Computed values

HSE06 run on LaZn2AlGe in Imm2 finished: theoretical energy gap = 0.0 eV
PBEsol run on PbSiP2 in I-42d, no. 122, on the lattice of CdSiP2 finished: lowest Γ-point phonon frequency excluding acoustic modes (imaginary reported as negative) = -90.15 cm⁻¹
r²SCAN run on InPO2S2 in P1, no. 1 finished: theoretical energy gap = 2.8 eV
PET-OMat-S (machine-learned potential) run on Hf3VC4 in Pmmm finished: shear modulus (VRH average) = 172.6 GPa, E_VRH = 417.6 GPa, Hill-averaged Poisson ratio = 0.210, polycrystalline longitudinal elastic wave velocity v_l = 6.460 km s⁻¹, transverse wave speed c_T in a polycrystalline solid = 3.915 km s⁻¹, Debye characteristic temperature from elastic data = 567.5 K
PET-OMAD-S (machine-learned potential) run on ordered AlP0.75Sb0.25 in Amm2, no. 38, -3.6% uniaxial strain along [100], other dimensions held finished: elastic strain energy = 10.74 meV/atom, uniaxial tensile stress (negative in compression) = -4.349 GPa
r2SCAN+D3(BJ) run on ordered Sr0.5Ca0.5HfN2 in P4mm, no. 99 finished: lowest Γ-point phonon frequency excluding acoustic modes (imaginary reported as negative) = -53.71 cm⁻¹, one-third of the trace of the high-frequency dielectric tensor = 6.014, long-wavelength index of refraction (isotropic average) = 2.452, birefringence (n_e − n_o) = 0.038
PBEsol run on NbW in Cmmm, no. 65, at 10 GPa finished: electron-phonon mass enhancement parameter λ = 0.258, electron mean free path (EMFP) at 300 K = 18.17 nm
DSH run on ordered Cd0.5Zn0.5Se0.25S0.75 in C2, no. 5 finished: theoretical energy gap = 2.9 eV
PET-MAD-S 1.6 (machine-learned potential) run on In5Ga2P5As2 in R3m, no. 160 finished: average volume per atom = 25 Å^3/atom
PBEsol run on ordered Mg0.25Cd0.75Se0.5Te0.5 in Amm2, no. 38 finished: electron band mass = 0.08 m_e
WC run on MgSc3Mn2 in P4/mmm, no. 123 finished: mean density of states in a window of roughly ±0.2 eV centred on E_F = 1.237 states/eV per atom, spin polarization P close to the Fermi level = -62.29 %, maximum local spin moment = 1.880 Bohr magnetons
HSE12s run on hcp Au in P63/mmc, no. 194, -0.5% uniaxial strain along [11-20] (remark: doubtful: the k-mesh, or the interpolation on it, may be too coarse) finished: elastic strain energy = -0.151 meV/atom, uniaxial tensile stress (negative in compression) = 0.331 GPa
HSE06 run on L12 TiPd3 in Pm-3m, no. 221, -1.5% biaxial strain in the (111) plane finished: theoretical energy gap = 0.0 eV
r²SCAN run on Mo2N in P-31m, no. 162 finished: theoretical energy gap = 0.0 eV; vs observed: Mo2N (phase not stated): band gap = 0 eV (a metal, no gap)
PBEsol run on BAl3P3Sb in Pmm2, no. 25 finished: compression modulus = 85 GPa
HSE06 run on ordered Mg0.25Cd0.25Hg0.25Zn0.25S in Pm, no. 6 finished: average volume per atom = 23 Å^3/atom
PET-OMat-S (machine-learned potential) run on YCo4Ga in F-43m, no. 216, -1% uniaxial strain along [001] finished: average volume per atom = 14 Å^3/atom
HSE06 run on Ba2HFI2 in P-4m2, no. 115 finished: theoretical energy gap = 4.5 eV
PET-OMat-S (machine-learned potential) run on ordered Ag3AuTe0.5Se1.5 in R3, no. 146 finished: shear modulus (VRH average) = 6.94 GPa, E_VRH = 19.83 GPa, maximum zone-centre phonon frequency ω_max of the modelled cell = 205.3 cm⁻¹, Ag3AuSe2–Ag3AuTe2 mixing energy (R32 endmembers as reference) = 1.342 meV/atom, Hill-averaged Poisson ratio = 0.429, polycrystalline longitudinal elastic wave velocity v_l = 2.607 km s⁻¹
HISS+SOC run on BaNb2O6 in C2/m, no. 12, -2.4% uniaxial strain along [001] finished: theoretical smallest valence-to-conduction band gap at the same k-point = 5.958 eV, elastic strain energy = 4.022 meV/atom, uniaxial tensile stress (negative in compression) = -3.579 GPa; vs observed: unstrained BaNb2O6 (C2221): band gap = 3.77 eV (powder, diffuse reflectance)
r²SCAN run on FeGa2 in Fm-3m (remark: not the ground state; doubtful) finished: formation energy = 0.3 eV per atom
r²SCAN run on ordered Sr2AsCl0.5Br0.5 in P2/m, no. 10, +1% biaxial strain in the (100) plane finished: lowest Γ-point phonon frequency excluding acoustic modes (imaginary reported as negative) = 49.94 cm⁻¹, one-third of the trace of the high-frequency dielectric tensor = 5.031, long-wavelength index of refraction (isotropic average) = 2.243
MACE-MPA-0 (machine-learned potential) run on CaO2 in Immm, no. 71 finished: average volume per atom = 13 Å^3/atom
DD-RSH-CAM run on BaCdOPo in P63mc, +1.5% biaxial strain in the (10-10) plane (remark: doubtful: the k-mesh, or the interpolation on it, may be too coarse) finished: theoretical energy gap = 1.4 eV